MoO3 (Pnma): theory against experiment

Formation energy: lab: -744.6 kJ/mol, or -1.929 eV/atom (formation enthalpy, 298 K); -745 kJ/mol, or -1.93 eV/atom (formation enthalpy, orthorhombic, 298 K); -745.3 kJ/mol, or -1.931 eV/atom (formation enthalpy, 298 K, Kubaschewski thermochemical tables) | calculated: DFT (r2SCAN) -2.067 eV/atom; hybrid DFT (HSE06) -1.853 eV/atom
Band gap: lab: 3.05 eV (optical gap, direct edge, optical spectra); 3.2 eV (orthorhombic alpha-MoO3); 2.9 eV (crystalline) | calculated: hybrid DFT (HSE06) 2.99 eV; DFT (r2SCAN) 2.09 eV
Density: lab: 4.709 g/cm³ (orthorhombic layer structure, Pbnm, 298 K, from lattice parameters) | calculated: DFT (r2SCAN) 4.33 g/cm³; hybrid DFT (HSE06) 4.09 g/cm³
Electronic dielectric constant: lab: 5.31; 5.7; 5 (300 K, average over directions) | calculated: hybrid DFT (HSE06) 4.84; r2SCAN shifted to the HSE06 gap 5.43
Volume: lab: 12.69 Å³/atom (diffraction); 12.69 Å³/atom (diffraction); 12.69 Å³/atom (diffraction) | calculated: hybrid DFT (HSE06) 14.62 Å³/atom; DFT (r2SCAN) 13.8 Å³/atom
Cohesive energy: lab: 5.5367 eV per atom (rhombic, 0 K); 2136 kJ/mol, or 5.535 eV per atom (orthorhombic, atomization energy at 0 K) | calculated: DFT (r2SCAN) 5.61 eV/atom